Computed values

La2Rh3Zn in R-3m, Al substituting for Zn, 1 in 4 / hybrid DFT (HSE06) / density of electronic states g(E) within roughly 0.4 eV on either side of the Fermi level: 0.336 states/eV per atom
Ca1 Zn5 Zr4(110) slab in No. 123, 7.1 Å thick / vdW-DF-C09 / theoretical band gap: 0.0 eV
Ge2 Ni1 Pd1 in No. 31 / DFT (LDA) / density of electronic states g(E) within roughly 0.4 eV on either side of the Fermi level: 0.321 states/eV per atom
As1 Ba4 in No. 87, neutral Ba self-interstitial (Ba_i), 25-atom host supercell / hybrid DFT (HSE06) / density of electronic states g(E) within roughly 0.4 eV on either side of the Fermi level: 0.826 states/eV per atom
InS in R-3m / r2SCAN+D3(BJ)-ATM+SOC / theoretical minimum vertical band gap: 1.194 eV; vs experiment: InS (orthorhombic, Pnnm): smallest direct gap = 2.58 eV (single crystal, 10 K, optical absorption)
Hf2 S1 Se5 Ta1, Bi replacing Ta (BiTa) in a sheet, sublattice concentration 1/5 / DFT-PBEsol / work function: 5.1 eV
Ag1 Ba2 Zn3 in No. 69 / DFT (r2SCAN) / unit-cell parameter a: 9.028 Å / lattice constant b: 9.357 Å / c lattice constant: 16.21 Å
Ba8 Ir1 Sr6(0001) slab in No. 148, 14.1 Å thick / hybrid DFT (HSE06) / density of electronic states g(E) within roughly 0.2 eV on either side of the Fermi level: 0.959 states/eV per atom